DFT results

VS2 in R-3m, nanosheet, 3 layers thick by LDA -> density of states within about 0.2 eV of the Fermi level 0.713 states/eV per atom
Ti4PdPt3Si4 in P-43m by r2SCAN -> density 8.197 g/cm³, mean distance to the nearest neighbour 2.532 Å, lattice constant a 5.864 Å, mean distance from Si to its 4 nearest neighbours 2.539 Å
Sn2GeS2Se4 in Cm, nanosheet, 1 ML by LDA (remark: doubtful) -> ionization energy 5.8 eV
wurtzite GaP in P63mc, (10-10) surface, 13.3 Å film by r2SCAN -> computed band gap 1.6 eV; vs measured: GaP (P63mc): band gap = 2.19 eV (nanostructure, film, 10 K, photoluminescence excitation)
RuIr(10-11) slab in P-3m1, film thickness 9.1 Å by r2SCAN -> work function 5.0 eV
Tl6Al5GaS3Se9 in P31m by PBE+D3(BJ) -> computed band gap 0.5 eV
VMoW2O10 in Cm by HSE03 -> computed band gap 0.0 eV
BaSr2O3 in P-3m1, neutral Sr monovacancy, periodic cell with 24 atoms by PBEsol -> mean outward shift of the defect site's first shell of neighbours 0.242 Å, largest shift of a host atom 0.264 Å
cubic BaSnO3 by HSE06@PBE -> computed band gap 2.1 eV; vs measured: band gap = 3.0 eV (cubic perovskite, indirect, approximate)
Re2AlB2(110) slab in Cmmm, film thickness 11.7 Å by MACE-MPA-0 (machine-learned potential) -> surface energy 2.6 J/m2
ordered NaAgSe0.25S0.25Te0.5 in I4mm, neutral Na monovacancy (next to 4 Ag, 1 Se and 4 Te), 24-atom host supercell, chemical potentials taken from the elemental phases by PBEsol -> formation energy 1.8 eV
SnC(11-20) slab in P3m1, film thickness 5.3 Å by PBEsol -> surface energy 1.0 J/m2
ordered Mg0.8Zn0.2S(100) slab in C2/m, film thickness 5.3 Å by PBE -> mean distance to the nearest neighbour 2.299 Å, distance between the film's outermost nuclei 4.165 Å, shortest distance between two atoms 2.164 Å
monoclinic BaBiO3 in C2/m by r2SCAN+D4 -> density of states within about 0.4 eV of the Fermi level 0.034 states/eV per atom
ordered InTe0.125Se0.125S0.75 in Cm by WC -> hole mass (harmonic mean over directions) 0.810 m_e
ordered Ga0.5Al0.5Sb0.25As0.75 in R3m by PBE (remark: doubtful: the cell is unstable against strain in DFT) -> bulk modulus 55 GPa
CuAlSnO4 in Imma, neutral Cu interstitial, 28-atom cell, from the pure elements by r2SCAN (remark: doubtful: it includes the strain energy of another functional's geometry) -> formation energy 1.9 eV
TiNb2MoN4 in P-3m1 by r2SCAN (remark: doubtful: it includes the strain energy of another functional's geometry) -> formation energy -1.2 eV/atom
Ba2LaSbO6(010) slab in C2/m, film thickness 6.1 Å by PBE0@PBE -> ionization energy 6.2 eV
ordered Cd0.6Zn0.4S0.6Te0.3Se0.1 in P1 by PBEsol -> mean electron effective mass 0.10 m_e
ScAlBr2Cl4 in P-1 by MS2 (remark: doubtful: it includes the strain energy of another functional's geometry) -> energy of mixing from ScAlCl6 and ScAlBr6 in the R-3 structure 10.56 meV/atom
LaPdRuSn2 in I-4m2 by PET-MAD-S 1.6 (machine-learned potential) (remark: without LO-TO splitting) -> highest zone-center phonon frequency 211 cm-1
BaCdPF in P4/nmm, neutral Ba monovacancy, 32-atom host supercell, chemical potentials taken from the elemental phases by PET-OMat-S (machine-learned potential) -> formation energy 5.2 eV
Cd2FeCoBr8, nanosheet by PBE -> net magnetic moment 0.6 μB/atom
Ti4PdPtNi2Si4 in Pm by MACE-MPA-0 (machine-learned potential) -> shear modulus (Hill average) 83.97 GPa, Young's modulus (Hill average) 215.7 GPa, highest zone-centre vibration of the computed cell 364.6 cm⁻¹, energy of mixing from Ti2PtNiSi2 and Ti2PdNiSi2 in the Pmc21 structure 0.272 meV/atom, Poisson's ratio (Hill average) 0.284, longitudinal speed of sound in a polycrystal 6.274 km/s
Rh, (110) film, about 13 Å thick, with Ag for the outermost Rh by PBEsol -> work function 4.4 eV
MnFe4B2Si in I4/mcm by PBEsol -> lattice constant a 5.491 Å, lattice constant c 10.13 Å, density 7.134 g/cm³, mean distance to the nearest neighbour 2.093 Å, mean distance from Mn to its 4 nearest neighbours 2.185 Å
ordered Mg0.5Zn0.5S in R3m by PET-OMAD-S (machine-learned potential) -> volume 21 Å³/atom
TiWRh2(110) slab in P4/mmm, film thickness 5.9 Å by rev-vdW-DF2 -> work function 4.6 eV
Hg5S3Se2 in R3m by LDA (remark: doubtful: it includes the strain energy of another functional's geometry) -> formation energy -0.2 eV/atom
Ge3Sn2SiN8 in R-3m by PET-OMAD-S (machine-learned potential) -> shear modulus (Hill average) 138.8 GPa, Young's modulus (Hill average) 342.4 GPa, elastic constant C11 452.7 GPa, elastic constant C12 140.4 GPa, elastic constant C13 56.98 GPa, elastic constant C33 512.7 GPa
SnSi5C6 in Cm by SCAN (remark: doubtful: it includes the strain energy of another functional's geometry) -> formation energy -0.1 eV/atom